Calculated properties

| compound | space group | system | method | remark | result | experimental value |
|---|---|---|---|---|---|---|
| Al₂Sn | P6₂22, #180 | - | PET-OMat-S (machine-learned potential) | without LO-TO splitting | ω_max(Γ) 192 cm-1 | - |
| As | - | free-standing 2D crystal | HSE06 | - | calculated E_gap 1.37 eV | - |
| AgAsO₃ | R3m, #160 | - | GW (G₀W₀@PBE) | - | calculated E_gap 2.18 eV | - |
| InCu₃ | P-3m1, #164 | at 6 GPa | r2SCAN+rVV10 | doubtful | density of states within about 0.2 eV of the Fermi energy 0.275 states/eV per atom | - |
| HfTi2Ni2Si3 | Pm | - | vdW-DF | - | calculated E_gap 0.00 eV | - |
| AlInSc₂N₄ | P2/m, #10 | - | HSE06 | - | calculated E_gap 2.62 eV | - |
| RbOH | P2₁/m, #11 | -0.75% biaxial strain in the (010) plane | r²SCAN | - | electron effective mass m* 0.43 m_0 | - |
| Ga₂In₆Se₅S₃ | P3m1, #156 | - | GLLB-SC | - | electron effective mass m* 0.13 m_0 | - |
| CuP₂ | P2₁/c, #14 | +2.4% uniaxial strain along [010], other dimensions held | PBEsol | - | minimum optical phonon frequency ω_min at the Γ point (imaginary modes negative) 90.61 cm-1 | - |
| Ruddlesden-Popper Sr2SnO4 | I4/mmm | -1.2% biaxial strain in the (100) plane | rigid-ion Morse (force field) | - | energy relative to the unstrained structure 3.334 meV/atom; average in-plane normal stress (+ tensile, − compressive) -3.036 GPa | - |
| ZrW₂S₆ | P3m1, #156 | - | PBE+D3(BJ) | - | enthalpy of formation -1.04 eV atom⁻¹ | - |
| HfWSe₄ | Pmn2₁, #31 | - | LDA | - | density of states within about 0.4 eV of the Fermi energy 0.506 states/eV per atom | - |
| Bi₃Li₂NaS₆ | C2/m, #12 | -1.5% biaxial strain in the (010) plane | MACE-MPA-0 (machine-learned potential) | - | average volume per atom 22.3 A^3/atom | - |
| PbSnGe₂ | Pmm2, #25 | - | PBEsol | - | lattice parameter a 4.287 Å; lattice constant b 4.414 Å; c-axis length 6.352 Å; density 6.508 g/cm^3; average distance from each atom to its closest neighbor 2.616 Å; smallest first-neighbour distance of lead 2.721 Å | - |
| NbW₃S₈ | P-6m2, #187 | - | PET-MAD-S 1.6 (machine-learned potential) | doubtful: it includes the strain energy of another functional's geometry | enthalpy of formation -0.99 eV atom⁻¹ | - |
| Mo₂WTa₂ | C2/m, #12 | +1.5% biaxial strain in the (001) plane, other dimensions held | LDA | - | density of states within about 0.2 eV of the Fermi energy 0.506 states/eV per atom | - |
| MoVSeTe₃ | P3m1, #156 | - | rev-vdW-DF2 | - | largest on-site spin moment 0.833 μ_B | - |
| MoTiLi₂O₆ | R-3, #148 | on the lattice of Li2HfMoO6 | LDA | - | minimum optical phonon frequency ω_min at the Γ point (imaginary modes negative) -237.3 cm-1; average ε_∞ 8.293 | - |
| Ti2WMoSi4 | Pm | +3% biaxial strain in the (001) plane | PBE | - | density of states within about 0.2 eV of the Fermi energy 0.444 states/eV per atom; energy relative to the unstrained structure 23.49 meV/atom; average in-plane normal stress (+ tensile, − compressive) 8.655 GPa | - |
| InAg | P4/mmm, #123 | +1% biaxial strain in the (100) plane | PBE | without LO-TO splitting | ω_max(Γ) 122 cm-1 | - |
| Cd₄SSe₂Te | Pm, #6 | +2.25% biaxial strain in the (010) plane | PBE+D3 | - | calculated E_gap 0.22 eV | - |
| 3C-AlN | - | -1.6% biaxial strain in the (001) plane | GW (G₀W₀@PBE) | - | calculated direct band gap 5.676 eV | AlN (F-43m): smallest direct gap 5.93 eV (film, spectroscopic ellipsometry) |
| Ti₂SnBa₃O₉ | P4/mmm, #123 | - | MACE-MPA-0 (machine-learned potential) | - | average volume per atom 13.6 A^3/atom | - |
| NiPt₃Si₄ | Pm, #6 | - | MACE-MPA-0 (machine-learned potential) | - | K_0 179 GPa | - |